Co3Pt (Pm-3m) by r2SCAN -> largest atomic moment 2.12 μB, magnetisation 1.52 T, size of the spin polarisation at Fermi level 67 %, lead of parallel spins over the best other order 165 meV per magnetic atom; vs expt.: Co3Pt (phase not stated): saturation magnetisation 1.382 T
Ti2NbC2N (P-3m1) by r2SCAN -> volume 10.3 Å³ per atom
NaAgCo2O4 (sodium silver cobalt oxide) (P-3m1) by r²SCAN+U -> density 6.42 g/cm³, energy above competing phases 0 meV/atom
Co5Ir (P-62m) by r²SCAN+DMFT at 600 K with a fixed double counting, paramagnetic, with an assumed rate for phonons -> resistivity at 600 K by DMFT 42 μΩ cm
GaAlSi4As2 (P63mc) by r²SCAN+rVV10 -> magnetic moment 0.00 μB per atom
Li2AlNbO4 (lithium aluminum niobium oxide) (P63/mmc) by r2SCAN -> formation energy -2.78 eV per atom
ThSn2O6 (Pca21), (131) surface by r2SCAN -> surface energy 1.27 J/m²
Nb4Fe5Sb4 (niobium iron antimonide) (P-43m), (111) slab by r2SCAN -> surface energy 1.67 J/m²
V5PS3 (Cm) by r2SCAN (remark: the magnetic order is undecided) -> magnetic moment 0.00 μB per atom
TiN (titanium nitride) (P63/mmc), spin-paired calculation by r2SCAN -> density 5.35 g/cm³, cohesive energy 6.60 eV/atom, states at Fermi level 0.375 per eV per atom; vs expt.: TiN (Fm-3m): cohesive energy 6.61 eV per atom; TiN (cubic, Fm-3m): density 5.39 g/cm³ (298 K, from lattice constants)
MnSe (manganese selenide) (P63/mmc) by r²SCAN, at 300 K with vibrations -> volume at 300 K with vibrations by r2SCAN 20.16 Å³ per atom; vs expt.: MnSe (P63mc): volume 24.70 Å³/atom (diffraction)
Zn2Sn3O8 (zinc tin oxide) (C2/m) by r2SCAN -> share of the positive part of the expansion at 300 K that modes with a negative Grüneisen parameter cancel, by r2SCAN 7 %, mean linear thermal expansion at 300 K in the full quasi-harmonic approximation by r2SCAN 5.6 10⁻⁶/K
Al6O3(PO4)4 (C2) by r2SCAN -> static dielectric constant 4.7
ZrNb2SnH6 (zirconium niobium tin hydride) (I4/mmm) by r2SCAN -> magnetic moment 0.00 μB per atom
Mg2InO(OH)3 (P21/m) by HSEsol -> density 3.92 g/cm³, energy above competing phases 70 meV/atom
CaSn5 intermetallic (P-3m1) by r2SCAN -> density 6.50 g/cm³, energy above competing phases 136 meV/atom, cohesive energy 3.20 eV/atom, states at Fermi level 0.35 per eV per atom
NaAu2Tl intermetallic (P63/mmc), (11-20) slab by r2SCAN -> work function 3.62 eV
GdLuO3 (gadolinium lutetium oxide) (R-3) by r2SCAN -> magnetic moment 0.00 μB per atom
Pb3As4O9 (R3m), (11-20) surface by r2SCAN -> surface energy 0.46 J/m²
Sc14Ni3Ga3 intermetallic (P42/nmc) by r²SCAN, from the Fermi surface -> mean plasma frequency 1.16 eV
BaAlGe (barium aluminum germanide) (P63/mmc) by PBEsol with the coupling to phonons -> Sommerfeld coefficient γ 7.93 mJ/(mol K²)
Y6Al2CH (Fm-3m), spin-orbit: if heavy by isotropic Eliashberg theory in r²SCAN -> superconducting temperature by isotropic Eliashberg theory 0.0 K
Rb2Na2Se (R-3m) by r2SCAN -> formation energy -0.68 eV per atom
Ta3Re2Au5 intermetallic (P4/mmm) by r2SCAN -> shear modulus 54 GPa, Young's modulus 149 GPa
RaPrCuS3 (radium praseodymium copper sulfide) (Pnma) by r²SCAN+rVV10 -> shear modulus 23 GPa, Young's modulus 60 GPa
V2Au3N (vanadium gold nitride) (P-3m1), (0001) slab by r2SCAN -> work function 5.17 eV
chalcopyrite-type ZnSnP2 by r2SCAN -> formation energy -0.28 eV per atom; vs expt.: formation enthalpy -0.224 eV/atom
Ag2HgSiTe4 (Pmn21) by AMSET without the carriers' screening of phonons (r²SCAN's bands fitted to HSE06's, with spin-orbit coupling) -> share of polar phonons in the pure crystal's scattering of holes at 600 K 95 %, ratio of the best axis's peak power factor with holes at 600 K by AMSET to the worst axis's at that doping 2.2, peak power factor with holes at 600 K by AMSET along the best axis 8.9 μW/(cm K²), conductivity with 10¹⁹ holes per cm³ at 600 K by AMSET 33 S/cm, mobility with 10¹⁹ holes per cm³ at 600 K by AMSET 21 cm²/(V s)
Pb3(AsO4)2 (P21/c) by r2SCAN -> volume 15.4 Å³ per atom; vs expt.: volume 15.04 Å³/atom (diffraction)
AsTe2 (P21/c) by r²SCAN+rVV10 -> density 5.84 g/cm³, energy above competing phases 28 meV/atom, cohesive energy 2.67 eV/atom
Li14Mg4Cd2ZnSi7Te28 (Cm) by r2SCAN -> magnetic moment 0.00 μB per atom
Ru2ZnIn4Sn intermetallic (P42/m), temperature: 300 by r2SCAN -> lattice thermal conductivity in its best direction at 300 K by the Boltzmann equation in r2SCAN 3.68 W/(m K), mean lattice thermal conductivity with one isotope of each element at 300 K by the Boltzmann equation in r2SCAN 3.53 W/(m K), share of the heat-carrying phonons' scattering that is by four-phonon collisions at 300 K by the Boltzmann equation in r2SCAN 5.8 %, free path beyond which half of the heat is carried at 300 K by the Boltzmann equation in r2SCAN 59.5 nm, lattice thermal conductivity along a at 300 K by the Boltzmann equation in r2SCAN 3.68 W/(m K), lattice thermal conductivity along b at 300 K by the Boltzmann equation in r2SCAN 3.68 W/(m K)